Calculations on orthorhombic CuZn3InS5 in C2221 with HSE06 yield a computed least direct gap of 2.01 eV, a computed band gap with spin-orbit coupling of 2.01 eV, a density of 4.31 g/cm³ and an energy above competing phases of 3 meV/atom.
Calculations on CaAg2O4 in I41/a with r²SCAN+U yield a computed least direct gap of 1.43 eV.
Calculations on PbBiO(AsO4) in C2/m with HSE06 yield a computed least direct gap of 3.79 eV and a computed band gap with spin-orbit coupling of 3.52 eV.
Calculations on tetragonal Zr3TiO8 in I-42m with HSE06 yield a computed least direct gap of 5.20 eV.
Calculations on tetragonal Li4TiS4 in I-42m with HSE06 yield a computed least direct gap of 3.94 eV.
With HSE06, we obtain for orthorhombic GdScO3 (gadolinium scandium oxide) in Pnma a computed least direct gap of 6.18 eV.
Calculations on orthorhombic Sr2ZnAsP in Pmmn with HSE06 yield a computed least direct gap of 0.78 eV.
With HSE06, we obtain for Ba5(AsO4)3F apatite a computed least direct gap of 6.27 eV.
With HSE06+D3, we obtain for monoclinic ZrSeS2 in P21/m a computed least direct gap of 1.20 eV, a computed band gap with spin-orbit coupling of 1.10 eV, a density of 4.63 g/cm³ and an energy above competing phases of 59 meV/atom.
Calculations on cadmium germanium diphosphide chalcopyrite with HSE06 yield a computed least direct gap of 1.68 eV, a density of 4.56 g/cm³ and an energy above competing phases of -13 meV/atom. In the lab, it shows a band gap of 1.7 eV (single crystal, absorption edge and electroreflectance) and a density of 4.48 g/cm³ (chalcopyrite).
Calculations on tetragonal K2MgGeTe4 in I-42m with HSE06 yield a computed least direct gap of 1.43 eV and a computed band gap with spin-orbit coupling of 1.19 eV.
With HSE06, we obtain for orthorhombic SrCa2WN4 in Pbca a computed least direct gap of 3.72 eV and a computed band gap with spin-orbit coupling of 3.71 eV.
With HSE06, we obtain for orthorhombic Y2CrSbO7 in Imma a computed least direct gap of 3.97 eV.
Calculations on orthorhombic zinc germanium dinitride in Pna21 with r²SCANh yield a computed least direct gap of 3.13 eV, a computed band gap with spin-orbit coupling of 3.13 eV and a density of 6.12 g/cm³. Experimentally, it has a band gap of 3.2 eV and a band gap of 3.2 eV (powder, diffuse reflectance at room temperature).
Calculations on Ba2CaUO6 in P21/c with HSE06 yield a computed least direct gap of 4.15 eV.
Calculations on trigonal Fe2Ga2S5 in P-3m1 with HSE06 yield a computed least direct gap of 2.08 eV.
With PBEsol, we obtain for rhombohedral Ba2Pb(AsO4)2 in R-3m a computed least direct gap of 4.10 eV.
With HSE06, we obtain for Cs2TiW3O12 in R-3m a computed least direct gap of 3.96 eV and a computed band gap with spin-orbit coupling of 3.68 eV. In experiments on CsTi0.5W1.5O6 (alloy, Fd-3m), the band gap is 3.5 eV (diffuse reflectance).
Calculations on monoclinic Cu2Al2Se3S in C2 with HSE06 yield a computed least direct gap of 2.47 eV and a computed band gap with spin-orbit coupling of 2.44 eV.
Calculations on Ag2CrO4 in Pnma with HSE06 yield a computed least direct gap of 2.55 eV.
Calculations on orthorhombic SrCeO3 (strontium cerium oxide) in Pnma with HSE06 yield a computed least direct gap of 4.29 eV, a density of 5.81 g/cm³ and an energy above competing phases of 15 meV/atom. In experiments on it, the density is 5.81 g/cm³ (orthorhombic perovskite, 298 K, theoretical density from lattice parameters, X-ray diffraction).
With HSE06, we obtain for tetragonal Cs2CaBr4 in I4/mmm a computed least direct gap of 5.73 eV.
Calculations on 1:2 ordered perovskite barium magnesium tantalum oxide with HSE06 yield a computed least direct gap of 5.06 eV and a computed band gap with spin-orbit coupling of 4.81 eV.
With r²SCANh, we obtain for monoclinic Ag2SiS3 in P21/c a computed least direct gap of 2.70 eV, a computed band gap with spin-orbit coupling of 2.49 eV, a density of 4.37 g/cm³ and an energy above competing phases of 1 meV/atom. As measured, it has a density of 4.3988 g/cm³ (monoclinic, calculated from X-ray cell).
Calculations on tetragonal Hf3GeO8 in I-42m with HSE06 yield a computed least direct gap of 6.57 eV and a computed band gap with spin-orbit coupling of 6.37 eV.
With HSE06, we obtain for trigonal MnZrI6 in P-31c a computed least direct gap of 2.46 eV.
Calculations on orthorhombic CdAlSbTe in Pmn21 with HSE06 yield a computed least direct gap of 1.83 eV and a computed band gap with spin-orbit coupling of 1.61 eV.
Calculations on SnSe2 in I-42d with HSE06 yield a computed least direct gap of 2.00 eV and a computed band gap with spin-orbit coupling of 1.90 eV. In experiments on SnSe2 (CdI2 type, P-3m1), the band gap is 1.03 eV (single crystal, 77 K, indirect, forbidden transitions, phonon energy ignored, optical absorption edge). In experiments on SnSe2 (phase not stated), the smallest direct gap is 1.97 eV (single crystal, 77 K, allowed direct transitions, n-type, optical absorption).
Calculations on tetragonal Zn5TeSe4 in I-4m2 with HSE06 yield a computed least direct gap of 2.07 eV.
With HSE06, we obtain for monoclinic SrGeSe2 in P21/c a computed least direct gap of 2.01 eV and a computed band gap with spin-orbit coupling of 2.00 eV.
With HSE06, we obtain for BaAu2F8 in I-4 a computed least direct gap of 4.79 eV and a computed band gap with spin-orbit coupling of 4.60 eV.
With HSE06, we obtain for minrecordite (CaZn(CO3)2) a computed least direct gap of 7.11 eV.